Computed values

As measured, MgSb2O6 (P42/mnm) has a band gap of 4.05 eV (powder, UV-vis diffuse reflectance). According to DFT-r2SCAN, trirutile MgSb₂O₆ has a calculated band gap of 2.1 eV.
According to DD-RSH-CAM with spin-orbit coupling, MgZnS₂ (magnesium zinc sulfide) (No. 115) has a calculated band gap of 4.7 eV.
According to DFT-HSE06, epsilon-Zn(OH)₂ has a calculated band gap of 4.9 eV.
At the PBE0 level, AlAsO3 (Pnma) shows a calculated band gap of 5.6 eV.
According to r2SCAN+U, NiNb₂O₄(SO₃)₂ (No. 2) has a calculated band gap of 3.1 eV.
According to DD-r2SCANH with spin-orbit coupling, ZrSnO₄ (zirconium tin oxide) (No. 65) has a calculated band gap of 4.9 eV.
According to DFT-HSE06, Al2SiS (I-42d) has a calculated band gap of 1.8 eV.
At the DFT-r2SCAN level, FeGa₂O₄ (iron gallium oxide) (No. 74) shows a calculated band gap of 0.0 eV.
According to DFT-HSE06, SiSe (No. 62) has a calculated band gap of 0.5 eV.
According to DFT-HSE06, MgB₂C₂ (No. 58) has a calculated band gap of 2.2 eV.
At the DFT-HSE06 level, Li2MgBr4 (Cmmm) shows a calculated band gap of 5.8 eV.
At the DFT-HSE06 level, Ba2CrNbO6 (R-3m) shows a calculated band gap of 3.8 eV.